Calculated properties

A (0 2 1)-oriented surface of Al₅O₆(BO₃) [Cmc2₁, No. 36] was studied in DFT (r2SCAN) (remark: may be polar), where its surface energy equals 1.4 J/m².
Within DFT-PBEsol, HgTi₃N₂ [P6₃/mmc, No. 194] is found to have an energy of formation of -1.4 eV per atom.
Within r2SCAN+rVV10, against HSE06's band edges, the point defect C_{N} in W(N₃)₆ (tungsten hexaazide) [P-3, No. 147] is found to have a defect's deepest level, from the nearer band edge of 1.27 eV, a defect's donor level, below the conduction-band bottom of 1.47 eV and a dopant acceptor level above the valence-band top of 1.45 eV.
CaZn₁₅Be₁₆Te₃₂(2 1 1) [I-4m2, No. 119] was studied in DFT (r2SCAN), where its surface energy equals 0.5 J/m².
Within DFT (r2SCAN), Co₄OsAl [C2/m, No. 12] is found to have a volume of 12 Å³ per atom.
Zn₂TaN₃ [Cmc2₁, No. 36] was studied in DFT (r2SCAN), where its bulk modulus equals 157 GPa.
Within r2SCAN+U, KLuMnWO₆ [P2₁, No. 4] (elements: metals) is found to have an energy of the cheapest swap of two unlike atoms of 0.77 eV.
Sr₄Cu₂O₇ [P2₁/c, No. 14] was studied in DFT (r2SCAN), where its volume equals 14 Å³ per atom.
Within DFT (r2SCAN), Y₂Zr₂N₃ [R-3m, No. 166] is found to have a density of 6.19 g/cm³, an energy above competing phases of 97 meV/atom, a cohesive energy of 6.47 eV/atom and a states at Fermi level of 0.42 per eV per atom.
Nd₃AlSe₆(1 1 0) [Cmc2₁, No. 36] was studied in r2SCAN+rVV10 (remark: 4f levels left out), where its semilocal electron affinity equals 3.78 eV and its semilocal ionisation energy equals 5.78 eV.
K₂Pd₂Ge [R-3m, No. 166] was studied in r2SCAN+rVV10, where its volume equals 33 Å³ per atom.
Ti₁₅Sb [P-6m2, No. 187] (without spin polarization) was studied in DFT (r2SCAN), where its volume equals 17 Å³ per atom.
Within evGW0, chalcopyrite silver aluminum sulfide is found to have a calculated band gap of 3.7 eV. As measured, it has a band gap of 3.13 eV (chalcopyrite).
Sc₂HfSe₄ [Cmmm, No. 65] was studied in DFT-PBEsol, where its bulk modulus equals 69 GPa.
Within DFT (r2SCAN), Th₂Fe₂Ge₂N [C2/m, No. 12] is found to have a bulk modulus of 128 GPa.
Within DFT (r2SCAN), Cs₂K₂Cd₃O₅ [P-1, No. 2] is found to have an energy of formation of -1.3 eV per atom.
LaRhZn [Pnma, No. 62] was studied in r2SCAN+rVV10, where its calculated band gap equals 0.0 eV.
Zn16W7MoO32 [C2] was studied in r2SCAN+U (remark: with spin-orbit coupling), where its energy above competing phases equals 162 meV/atom.
Cs₈Cd₇FeIn₈F₄₈ [Cm, No. 8] was studied in DFT (r2SCAN) (remark: the magnetic order is undecided), where its largest atomic moment equals 3.39 μB, its magnetisation equals 0.04 T and its lead of parallel spins over the best other order equals 0.0 meV per magnetic atom.
Within hybrid DFT (HSE06), perovskite SrBiO₃ is found to have a calculated least direct gap of 2.02 eV and a calculated band gap with spin-orbit coupling of 1.08 eV.
Within r2SCAN+rVV10, Mg₂AuInTe₄ [I-42m, No. 121] is found to have a calculated least direct gap of 1.10 eV.
Within PET-MAD, Ba₈Nb₇O₂₄(0001) [P-3m1, No. 164] is found to have an adsorption energy of whole CH4 by a learned potential, which relaxed the structures of -0.34 eV.
Fe₃Pd₄ [C2/m, No. 12] was studied in DFT (r2SCAN), where its volume equals 14 Å³ per atom.
BaAl3Si [I4mm] was studied in DFT (r2SCAN), where its net moment equals 0.0 μB per atom.
Within DFT (r2SCAN), CeRuSn [C2/m] is found to have a net moment of 0.0 μB per atom. When it is measured, the saturation moment per atom is 0.2367 μB (monoclinic CeCoAl-type 3c superstructure, single crystal, along c, 1.8 K, vibrating sample magnetometry).
Within DD-r2SCANH with spin-orbit coupling, AsN₉ [P2₁/c, No. 14] is found to have a calculated band gap of 6.0 eV.
PrTcAl [Imma, No. 74] was studied in DFT (r2SCAN), where its energy of formation equals -0.3 eV per atom.
Within r2SCAN+rVV10, BaCdBi₂ [I4/mmm, No. 139] is found to have a shear modulus of 23 GPa and a Young's modulus of 57 GPa.
The neutral point defect Va_{O} in Sr₂FeUO₆ [P2₁/c, No. 14] (under oxygen-rich conditions) was studied in r2SCAN+U, where its defect formation energy equals 4.2 eV.
Ba24CrSi7O40 [I-4m2] was studied in r2SCAN0, where its volume equals 17 Å³ per atom.
Within DFT (r2SCAN), LiIr₄Al₃ [Im-3m, No. 229] is found to have a root-mean-square Fermi velocity of 9.31 10⁵ m/s, a plasma frequency along a of 6.73 eV, a plasma frequency along b of 6.73 eV and a plasma frequency along c of 6.73 eV.
Within DFT (r2SCAN), UCo₂Ge₂ [C2/m, No. 12] is found to have an energy of formation of -0.3 eV per atom.